Computed values

* tetragonal Ba₂Zn₂AsSbF₂ (P4mm, tetragonal), neutral zinc vacancy, 32-atom cell: hybrid DFT (HSE06) theoretical widest gap near the Fermi level 0.708 eV, theoretical gap between filled and empty levels 0.000 eV
* SiO2 (Ibam): HISS theoretical widest gap near the Fermi level 8.645 eV, theoretical gap between filled and empty levels 8.645 eV; vs expt.: SiO2 (amorphous, fused silica): band gap = 9.0 eV (298 K)
* ZrTi₂Sn₂S₁₀, arsenic-on-sulfur substitution (next to 3 Ti) in a sheet, 1 in 30: hybrid DFT (HSE06) theoretical widest gap near the Fermi level 0.680 eV, theoretical gap between filled and empty levels 0.000 eV
* WMoS2Te2, sheet: hybrid DFT (HSE06) theoretical widest gap near the Fermi level 1.648 eV, theoretical gap between filled and empty levels 1.648 eV
* monoclinic Mg₃Cd₂Zn₃O₈ (Cm, monoclinic): hybrid DFT (HSE06) theoretical widest gap near the Fermi level 2.134 eV, theoretical gap between filled and empty levels 2.134 eV
* delafossite YCuO2 (R-3m): optB86b-vdW theoretical widest gap near the Fermi level 2.712 eV, theoretical gap between filled and empty levels 2.712 eV; vs expt.: YCuO2 (phase not stated): optical gap = 3.5 eV
* La2H2Cl3I (P3m1), Br substituting for Cl (site 2 of 3), 1 in 12: r2SCAN+D4 theoretical widest gap near the Fermi level 3.590 eV, theoretical gap between filled and empty levels 3.590 eV
* triclinic Cs₂PbO₂ (P-1, triclinic), potassium-on-cesium substitution (site 3 of 4), 1 in 16: WC theoretical widest gap near the Fermi level 1.839 eV, theoretical gap between filled and empty levels 1.839 eV
* orthorhombic AgCNS (Pnnm, orthorhombic), iron-on-silver substitution, 1 in 8: rVV10+U+SOC theoretical widest gap near the Fermi level 1.526 eV, theoretical gap between filled and empty levels 1.526 eV; vs expt.: AgCNS (C2/c): band gap = 3.4 eV (powder, nanostructure, diffuse reflectance)
* SrAl4O7 (C2/c): M05-2X theoretical widest gap near the Fermi level 8.708 eV, theoretical gap between filled and empty levels 8.708 eV; vs expt.: SrAl4O7 (C2/c): optical gap = 5.11 eV (powder, doped with 15% Dy3+, combustion synthesis, UV absorption)
* orthorhombic In₂GaP₂Sb (Imm2, orthorhombic), lead-on-gallium substitution, 1 in 5: DFT (r2SCAN) theoretical widest gap near the Fermi level 0.377 eV, theoretical gap between filled and empty levels 0.000 eV
* monoclinic Sn₃GeO₈ (Cm, monoclinic), neutral germanium-on-tin antisite (site 3 of 3), 36-atom cell: hybrid DFT (HSE06) theoretical widest gap near the Fermi level 3.644 eV, theoretical gap between filled and empty levels 3.644 eV
* rhombohedral Na₃InCl₆ (R-3, rhombohedral), neutral native sodium interstitial, 30-atom cell: hybrid DFT (HSE06) theoretical widest gap near the Fermi level 3.151 eV, theoretical gap between filled and empty levels 1.000 eV, net spin moment of the cell 0.987 μB, largest spin moment on one atom 0.460 μB
* orthorhombic Sr₂CdO₃ (Imm2, orthorhombic): DFT (PBEsol) theoretical widest gap near the Fermi level 1.523 eV, theoretical gap between filled and empty levels 1.523 eV
* monoclinic CsC₂N₅ (C2/c, monoclinic), germanium-on-carbon substitution (2-fold site), 1 in 8: DFT (r2SCAN) theoretical widest gap near the Fermi level 3.878 eV, theoretical gap between filled and empty levels 3.878 eV
* SrTiP2O8 (C2/c), Cl substituting for O (site 4 of 4), 6.25% Cl: AM05 theoretical widest gap near the Fermi level 2.571 eV, theoretical gap between filled and empty levels 0.000 eV; vs expt.: undoped SrTiP2O8 (phase not stated): optical gap = 3.6 eV (UV absorption edge, UV-Vis absorption)
* orthorhombic Mg₃CdS₂Se₂ (Cmm2, orthorhombic), neutral selenium-on-sulfur antisite, 32-atom cell: sX-LDA theoretical widest gap near the Fermi level 2.723 eV, theoretical gap between filled and empty levels 2.723 eV
* rhombohedral MgCdZn₂Te₄ (R3m, rhombohedral), bismuth-on-tellurium substitution (next to 1 Cd and 3 Zn), 1 in 16: hybrid DFT (HSE06) (remark: doubtful: the run may have ended in a false, metastable or unconverged electronic or spin state) theoretical widest gap near the Fermi level 1.400 eV, net spin moment of the cell 0.000 μB, largest spin moment on one atom 0.000 μB
* rhombohedral Mo₂S₃Se (R3m, rhombohedral), iodine-on-selenium substitution (site 1 of 2), 1 in 6: r2SCAN0 (remark: doubtful: the run may have ended in a false, metastable or unconverged electronic or spin state) theoretical widest gap near the Fermi level 0.339 eV, theoretical gap between filled and empty levels 0.000 eV, net spin moment of the cell 0.500 μB, largest spin moment on one atom 0.180 μB; vs expt.: Mo2S3Se (alloy, P63/mmc): optical gap = 1.79 eV (1 layer, photoluminescence)
* tetragonal AgCuCdSiS₄ (I-4, tetragonal): DD-r2SCANH theoretical widest gap near the Fermi level 2.369 eV, theoretical gap between filled and empty levels 2.369 eV
* Gd3YO6 (R-3): hybrid DFT (HSE06) theoretical widest gap near the Fermi level 5.458 eV, theoretical gap between filled and empty levels 5.458 eV, largest spin moment on one atom 6.921 μB
* monoclinic Cs₂TlSb (P2₁/m, monoclinic), indium-on-thallium substitution, 25% In: HISS theoretical widest gap near the Fermi level 0.866 eV, theoretical gap between filled and empty levels 0.866 eV
* tetragonal Tl₂SeCl₂Br₄ (I4/m, tetragonal): DFT (LDA) theoretical widest gap near the Fermi level 1.566 eV, theoretical gap between filled and empty levels 1.566 eV
* rhombohedral LiGaMn₂O₆ (R3, rhombohedral): DFT (PBEsol) theoretical widest gap near the Fermi level 0.897 eV, theoretical gap between filled and empty levels 0.897 eV
* monoclinic barium carbonate, germanium-on-carbon substitution, 1 in 8: DSH theoretical widest gap near the Fermi level 7.374 eV, theoretical gap between filled and empty levels 7.374 eV
* monoclinic Cd₃SbBr₃ (Pm, monoclinic): r2SCAN+D3(BJ)-ATM theoretical widest gap near the Fermi level 1.089 eV, theoretical gap between filled and empty levels 1.089 eV
* monoclinic Na₅InS₄ (P2₁/m, monoclinic), neutral native sulfur interstitial, 40-atom cell: DD-r2SCANH theoretical widest gap near the Fermi level 3.916 eV, theoretical gap between filled and empty levels 3.916 eV
* trigonal La₂PbCl₂ (P-3m1, trigonal), neutral lanthanum vacancy, 30-atom cell: rVV10 theoretical widest gap near the Fermi level 0.256 eV, theoretical gap between filled and empty levels 0.000 eV
* In5Ga3Se4S4 (P3m1), neutral In vacancy (site 1 of 5), 48-atom cell: r2SCAN+D3(BJ) theoretical widest gap near the Fermi level 0.529 eV, theoretical gap between filled and empty levels 0.000 eV
* anti-bixbyite magnesium nitride, selenium-on-nitrogen substitution (site 1 of 2), 1 in 16: DFT (PBEsol) theoretical widest gap near the Fermi level 1.414 eV, theoretical gap between filled and empty levels 0.000 eV; vs expt.: undoped Mg3N2 (anti-bixbyite, Ia-3): band gap = 2.8 eV
* triclinic CdHg₆Te₇ (P1, triclinic), neutral native mercury interstitial, 28-atom cell: PBE0 theoretical widest gap near the Fermi level 0.798 eV, theoretical gap between filled and empty levels 0.798 eV
* monoclinic Sr₂SnF₈ (C2/m, monoclinic): hybrid DFT (HSE06) theoretical widest gap near the Fermi level 6.928 eV, theoretical gap between filled and empty levels 6.928 eV